Crystal  Symmetry  Case  Theory  Remark  Result  experiment
NiTi2B2  Cmmm, No. 65  -  r2SCAN+rVV10  -  width of the photon-energy interval showing hyperbolic behaviour 0.00 eV; C* value in CIELAB colour space 1; L* colour parameter 76; colour coordinate a* -1; b* value -1; minimum plasma frequency over polarization directions 2.65 eV  -
gallium(II) selenide  P-6m2, No. 187  -  G0W0 with spin-orbit coupling  -  calculated band gap Eg 2.1 eV  band gap 2.0 eV (300 K)
Sr2Ga  C2/m  -  r2SCAN+rVV10  -  magnetic moment per atom 0.0 μ_B/atom  -
Nb2Ti2SrO6  P4/mmm, No. 123  -  hybrid DFT (HSE06)  -  E_f -2.7 eV atom⁻¹  -
Zr4Co2In5  P2/m  -  r2SCAN+rVV10  -  density ρ 7.96 g/cc; energy above the convex hull of competing phases -5 meV per atom; E_coh 4.70 eV atom⁻¹; DOS(EF) 0.33 per eV per atom  -
AlCdSbS  Pmn21, No. 31  -  HSE06 with spin-orbit coupling where it matters, at 300 K  -  HSE06 electron DOS mass 0.15 m_e  -
Mo2MgO4  I-4m2, No. 119  -  DFT (r2SCAN)  -  calculated band gap Eg 0.8 eV  -
SnNi4GeO8  Immm, No. 71  -  r2SCAN+U  -  V/N 11 Å3/atom  -
L12 Cu3Pd  Pm-3m, No. 221  -  DFT (r2SCAN)  -  degree of current spin polarization (negative when minority-spin dominated) 0.00 %; lowest intraband plasma frequency over all polarization directions 7.23 eV; plasma frequency maximized over polarization directions 7.23 eV; product of bulk resistivity and electron mean free path 8.2 10⁻¹⁶ Ω m²; ρλ figure of merit along the optimum axis 8.2 10⁻¹⁶ Ω m²; resistivity times electron mean free path along the axis where the product is largest 8.2 10⁻¹⁶ Ω m²  -
RuV2C  P63/mmc, No. 194  -  DFT (r2SCAN)  -  Allen-Dynes logarithmic average frequency ωln calculated with the r2SCAN functional 20.0 meV; London magnetic penetration depth of the defect-free crystal from r2SCAN 54 nm; r2SCAN superconducting coherence length in the clean limit 54 nm; Fermi-surface variation of the superconducting energy gap Δ calculated with r2SCAN 62 %; r2SCAN-calculated λ × mean-squared phonon energy 530 meV²  -
CuHf2Ge4(041) surface  Cmcm, No. 63  -  DFT (LDA)  -  work function Φ 4.9 eV  -
chalcopyrite magnesium germanium diarsenide(102) surface  -  -  r2SCAN+rVV10  -  surface energy σ 0.8 J/m^2  -
GaBi4Te7  P-3m1, No. 164  -  r2SCAN+rVV10  -  ratio of the second-largest to the largest principal plasma energy 1; α_sol (flat surface) 39 %; visible light transmission (VLT) at 10 nm film thickness 7 %; plasmonic quality factor −ε1/ε2 at 633 nm 0.00; optical reflectivity at a wavelength of 633 nm 60 %; polarization-dependent reflectance difference (633 nm) 3 points  -
ZnBaS2  Pnma, No. 62  -  r2SCAN+rVV10  -  κph,a (300 K, r2SCAN BTE) 1.05 W/(m K); lattice thermal conductivity along the b axis at 300 K (BTE, r2SCAN) 2.07 W/(m K); c-axis κ_lat at 300 K from first-principles Boltzmann transport (r²SCAN) 1.13 W/(m K); cutoff MFP giving half of the total lattice thermal conductivity at 300 K by the BTE with the r2SCAN meta-GGA 5.4 nm; isotropic average of the lattice thermal conductivity tensor at 300 K without isotopic disorder (phonon Boltzmann equation, r2SCAN meta-GGA) 1.43 W/(m K); r2SCAN BTE 4ph share of heat-carrying phonon scattering at T = 300 K 22.8 %  -
NbMnMg30O32  P4/mmm, No. 123  -  r2SCAN+U  -  E_f -2.9 eV atom⁻¹  -
AlB2-type YB2  P6/mmm  (11-21) surface  DFT (r2SCAN)  -  surface energy σ 1.9 J/m^2  -
LiBC  P63/mmc  -  r2SCAN+rVV10  -  magnetic moment per atom 0.0 μ_B/atom  -
ZnNi3Mg2  P63/mmc, No. 194  -  DFT (r2SCAN)  -  Fermi velocity (RMS average) 3.57 10⁵ m/s; ħω_p,a 3.66 eV; b-axis plasma energy ħω_p 3.66 eV; c-axis plasma frequency 5.06 eV  -
Na2LiBe2F7  P-421m  -  r2SCAN+rVV10  -  modulus of rigidity (G) 18 GPa; E 48 GPa  -
RhLaCa2  Pnma, No. 62  -  DFT (r2SCAN)  -  density ρ 4.27 g/cc; energy above the convex hull of competing phases 7 meV per atom; E_coh 3.79 eV atom⁻¹; DOS(EF) 0.54 per eV per atom  -
PtCoNd2O6  P21/c, No. 14  temperature: 300, grain: 50, mass of: Nd, mass: 45.0  Boltzmann equation in r2SCAN+U, with Nd's mass set to 45  without scattering by spins  directionally averaged κL at 300 K from the r2SCAN+U phonon BTE with one element's mass altered 6.31 W/(m K); lattice thermal conductivity along the most conductive direction at 300 K from the Boltzmann transport equation (r2SCAN+U, atomic mass of one element changed) 6.96 W/(m K); smallest principal value of the lattice thermal conductivity tensor at 300 K from the Boltzmann transport equation with r²SCAN+U and a modified mass for one element 5.90 W/(m K); max/min anisotropy of κ_lat at 300 K from the r2SCAN+U phonon BTE with mass substitution on one element 1.18; isotopically pure κ_lat at 300 K (orientational average, phonon BTE, r²SCAN+U, mass substitution on one element) 6.33 W/(m K); κL along a at 300 K (r2SCAN+U BTE, one element's mass changed) 6.17 W/(m K)  -
CdHo4  I4/mmm, No. 139  -  vdW-DF-cx  4f moments left out  magnetic moment per atom 0.0 μ_B/atom  -
NiFe3(010) surface  Cmmm, No. 65  -  DFT (r2SCAN)  -  surface energy σ 2.4 J/m^2  -
Ti5B6  Cmmm, No. 65  -  DFT (r2SCAN)  -  density ρ 4.59 g/cc; energy above the convex hull of competing phases 3 meV per atom; E_coh 6.44 eV atom⁻¹; DOS(EF) 0.36 per eV per atom  -